crystal  symmetry  system  functional  proportion of lattice thermal conductivity due to interband phonon tunnelling at 300 K (Boltzmann transport, machine-learned interatomic potential) [%]  proportion of heat-carrying phonon scattering due to 4-phonon interactions at 300 K (Peierls-Boltzmann equation, machine-learning force field) [%]  phonon mean-free-path at a normalised accumulated thermal conductivity of 0.5 at 300 K (Peierls–Boltzmann equation, ML interatomic potential) [nm]  lattice thermal conductivity κ_a at 300 K (Boltzmann transport, ML potential) [W m-1 K-1]  κ_lat along the b axis at 300 K from the phonon Boltzmann equation with a machine-learned potential [W m-1 K-1]  lattice thermal conductivity along the c axis at 300 K (BTE, MLIP) [W m-1 K-1]  lab value
SnZnP2  I-42d  temperature: 300, grain: 20  Boltzmann equation in PET-MAD, on a structure that the potential relaxed and DFT didn't  0.51  15.0  366.5  35.09  35.09  34.88  thermal conductivity = 4.2 W/(m K) (polycrystal, 300 K, flash thermal diffusivity)